Simulation summary

- ordered SnS1.25Te0.25Se0.5 [Pm, #6]: PET-OMAD-S (machine-learned potential) (remark: doubtful: it includes the strain energy of another functional's geometry) E_f -0.3 eV per atom
- C40 CrSi2 [P6222], (0001) surface, 6.3 Å film: optB86b-vdW γ_surf 2.2 J m⁻²
- SnSi9 [Cm], neutral Si vacancy (site 8 of 9), 30-atom cell: r²SCAN (remark: doubtful: the moment doesn't fit the electron count, so bands are partly filled on this k-mesh) net magnetic moment of the simulation cell (spin only) 0.667 μB, largest local spin magnetic moment μ_spin 0.167 μB
- CSi3 [R3m, #160], (11-20) face, 9.9 Å film: PBEsol average DOS within approximately ±0.2 eV of the Fermi level 0.306 states/eV per atom
- CoFe [P-6m2, #187], (11-20) face, 7.4 Å film: LDA (remark: doubtful: it includes the strain energy of another functional's geometry) γ_surf 4.1 J m⁻²
- Sr2HgBi2 [Ibam, #72]: MACE-MPA-0 (machine-learned potential) cell volume per atom 37 Å³ per atom
- RbSn3, film, in (0001) orientation,, about 8 Å thick, with Li for the outermost Rb: PBE average DOS within approximately ±0.2 eV of the Fermi level 0.361 states/eV per atom
- MoVSeTe3 [P3m1, #156]: rev-vdW-DF2 lattice parameter a 3.490 Å, c lattice constant 13.61 Å
- baddeleyite TiO2, (001) face, 10.0 Å film: r²SCAN average nearest-neighbor distance ⟨d_NN⟩ 1.842 Å, film thickness (nucleus to nucleus) 9.424 Å, separation of the closest pair of atoms 1.787 Å
- ordered In0.5Al0.5N [Cm, #8]: PBE calculated electronic band gap 1.1 eV; vs expt.: In0.5Al0.5N (alloy, wurtzite, P63mc): optical gap = 2.56 eV (film, sputtered on sapphire, degenerate n-type 10^20-10^21 cm-3, Burstein-Moss shifted)
- LaLuO3 [P-3m1]: HSE06@PBE calculated largest energy gap near the Fermi level 5.705 eV, calculated energy gap between occupied and unoccupied states 5.705 eV; vs expt.: LaLuO3 (perovskite, Pnma): optical gap = 5.6 eV
- In2GaPAs2 [Cm, #8]: PBEsol lattice parameter a 13.74 Å, cell parameter along the b axis 4.151 Å, c lattice constant 5.879 Å
- Zr3Ta2C5 [C2/m, #12], Ti_Zr defect (site 2 of 2), 1 in 9: PBEsol (remark: doubtful: it includes the strain energy of another functional's geometry) substitution energy 0.4 eV
- InGaBP3 [P3m1], (11-20) surface, 7.5 Å film: r²SCAN (remark: doubtful: it includes the strain energy of another functional's geometry) γ_surf 0.4 J m⁻²
- W2MoS8O [Cmmm]: PET-MAD-S 1.6 (machine-learned potential) (remark: doubtful: the cell and its end members may not have kept one structure) E_mix (ref. W2MoO9 and W2MoS9, both Cmmm) 180.1 meV per atom
- CoAg [P-6m2, #187]: RPBE incompressibility 111 GPa
- MnFeNi [P3m1, #156]: PBEsol stiffness matrix element C13 129.2 GPa, stiffness matrix element C33 558.9 GPa, stiffness matrix element C44 118.7 GPa, Poisson's ratio ν_H in the Hill approximation 0.279, longitudinal wave velocity of the polycrystalline aggregate 7.194 km/s, transverse elastic wave velocity in the polycrystal 3.985 km/s
- tetragonal Na3PS4 [P-421c, #114]: PBE calculated electronic band gap 2.3 eV; vs expt.: band gap = 4.05 eV (powder, UV-vis diffuse reflectance)
- ordered LiTa0.5Nb0.5O3 [R3, #146]: PW91 calculated largest energy gap near the Fermi level 3.530 eV, calculated energy gap between occupied and unoccupied states 3.530 eV
- LaTh3Zn2 [Fmm2, #42], (110) face, 4.8 Å film: r2SCAN+SOC (remark: doubtful: it includes the strain energy of another functional's geometry) γ_surf 1.1 J m⁻²
- 1T-TaS2, nanosheet, 4 layers: r²SCAN average DOS within approximately ±0.2 eV of the Fermi level 0.467 states/eV per atom
- Pb4SnSe5 [I4/mmm, #139]: LDA lattice parameter a 4.245 Å, c lattice constant 30.03 Å, volumetric mass density 8.236 g/cm³, average nearest-neighbor distance ⟨d_NN⟩ 2.983 Å, separation of the closest pair of atoms 2.942 Å
- Y2SSe2 [P-6m2], (11-20) surface, 8.8 Å film: PBE average nearest-neighbor distance ⟨d_NN⟩ 2.696 Å, film thickness (nucleus to nucleus) 7.166 Å, separation of the closest pair of atoms 2.506 Å
- Sc2TiSiO7 [Cm, #8], (010) face, 13.0 Å film: PBE IP 6.2 eV